Computed values

211 MAX phase V2AlC, (10-10) biaxial strain, ε = -0.5% by r2SCAN+D3(BJ)-ATM -> volume 12 Å³/atom
monoclinic Cs2Pb2Br3Cl3 in Cm, #8 by r2SCAN -> volume 37 Å³/atom
scheelite-type LuVO4 in I4_1/a, #88, (110) biaxial strain, ε = -2.4% by r2SCAN-L -> volume 11 Å³/atom [measured: unstrained LuVO4 (I41/amd): volume 12.80 Å³/atom (298 K, diffraction)]
Ge9C in R3m by vdW-DF-cx -> volume 21 Å³/atom